First-principles data

Substitutional Zn on the Ge site in CuAl2-type iron digermanide (1 out of 16) was studied in DFT (PBEsol), where its DOS near E_F (about ±0.4 eV) equals 0.519 states/eV per atom, its electron spin polarization in an energy window around E_F equals -28.11 %, its total magnetic moment per cell equals 8.97 Bohr magnetons and its largest atomic spin magnetic moment equals 1.256 Bohr magnetons.
Within OFR2, orthorhombic CdO3Sr2 (Immm) is found to have an electron effective mass of 0.32 m_0.
Within HSE06 hybrid DFT, the (001) surface plane of orthorhombic GaTeY2 (Cmcm) (film 6.2 angstroms in thickness) (remark: doubtful: it includes the strain energy of another functional's geometry) is found to have a specific surface energy of 1.11 J/m^2.
Within DFT-LDA, the (010) surface plane of orthorhombic NiTi (Pnma) (film 8.1 angstroms in thickness) is found to have a DOS near E_F (about ±0.2 eV) of 1.195 states/eV per atom.
Within r2SCAN meta-GGA, substitutional Ge on the P site (site 5 of 5) in rhombohedral B2Ga2InP5 (R3m) (1 out of 15) is found to have a calculated energy of the lowest unoccupied state relative to the highest occupied state of 0.000 eV.
ilmenite-type calcium stannate was studied in HSEsol, where its calculated largest E_g near the Fermi energy equals 4.921 eV and its calculated energy of the lowest unoccupied state relative to the highest occupied state equals 4.921 eV. Experiment gives it a band gap of 4.4 eV (powder, optical absorption).
The (100) surface of Sn2Ge3SeTe4 (Imm2) (8.4 Å film) was studied in r2SCAN meta-GGA, where its calculated bandgap equals 0.40 eV.
Within DFT-LDA, tetragonal BInNiRh2 (P4/mmm) (remark: doubtful: the average over energy may be far from the value at the Fermi level itself, and can even change the other way) is found to have a DOS near E_F (about ±0.4 eV) of 0.399 states/eV per atom.
Al substituting for Ga (site 3 of 3) in InGaP2 (P-4m2) (1 in 8) was studied in r2SCAN meta-GGA, where its energy of substitution equals -0.44 eV.
Within r2SCAN+rVV10, the (100) surface of NbRhNi (Amm2) (17.3 Å film) is found to have a WF of 4.55 eV.
Within r2SCAN+SOC, a neutral Ta antisite on the Pd site (site 4 of 4) in tetragonal Pd9Sb2Ta (P4/mmm) (supercell size: 24 atoms, reference: pure elements) (remark: doubtful: it includes the strain energy of another functional's geometry) is found to have an energy of formation of 0.81 eV.
Within HSE06 hybrid DFT, monoclinic C4Hf5N (C2/m) is found to have a DOS near E_F (about ±0.4 eV) of 0.117 states/eV per atom.
Ru substituting for Zr in 1T-ZrTe2 (P-3m1) (1 in 9) was studied in r2SCAN+rVV10, where its energy of substitution equals 3.42 eV.
A slab cut parallel to the (100) plane of iridium monoboride (t ≈ 8 Å, outermost Ir atoms replaced with Co) was studied in DFT (PBEsol), where its net magnetic moment μ equals 0.14 μB/atom.
Substitutional Bi on the Ti site (11-fold site) in hexagonal SnTi2 (P63/mmc) (1 out of 24) was studied in PET-MAD-S 1.6 (machine-learned potential), where its energy of substitution equals 3.16 eV.
Within r2SCAN meta-GGA, a neutral N vacancy (next to 2 Al, 1 Ga and 3 Sc) in Sc2GaAlN4 (C2/m) (32-atom cell) is found to have a calculated largest E_g near the Fermi energy of 0.940 eV and a calculated energy of the lowest unoccupied state relative to the highest occupied state of 0.000 eV.
tetragonal As3Cu4GeSr2 (P-4m2) was studied in r2SCAN meta-GGA, where its DOS near E_F (about ±0.4 eV) equals 0.304 states/eV per atom.
tetragonal Pd2VZn (P4/mmm) was studied in HSE06 hybrid DFT, where its DOS near E_F (about ±0.2 eV) equals 0.451 states/eV per atom and its mean Fermi velocity ⟨v_F⟩ equals 5.204 10⁵ m/s.
A 2D sheet of monoclinic antimony trisulfide (P21/c) (2-layer slab) was studied in r2SCAN+D3(BJ), where its CBM depth below vacuum equals 3.91 eV.
cubic Mo2NbW (F-43m) was studied in MACE-MPA-0 (machine-learned potential), where its volume equals 16.4 Å^3/atom.
CoAl6 (Fmmm) was studied in DFT (PBEsol), where its DOS near E_F (about ±0.4 eV) equals 0.418 states/eV per atom.
Within r2SCAN meta-GGA, tetragonal Pt9YZr2 (P4/mmm) is found to have a cell length a of 4.047 angstrom and a unit-cell parameter c of 12.13 angstrom.
Within PET-MAD-S 1.6 (machine-learned potential), substitutional Bi on the Se site (site 3 of 7) in triclinic Mo3Se7TeTi (P1) (1 out of 14) (remark: doubtful: it includes the strain energy of another functional's geometry) is found to have an energy of substitution of 1.73 eV.
Substitutional Pb on the Cu site in hexagonal CuGeSe7Y3 (P63) (1 out of 4) was studied in r2SCAN meta-GGA, where its cell length a equals 10.20 angstrom, its unit-cell parameter c equals 6.441 angstrom, its average of the 3 shortest interatomic distances from the doping site equals 2.786 angstrom and its ΔV/V (per-atom volumes) equals 2.781 %.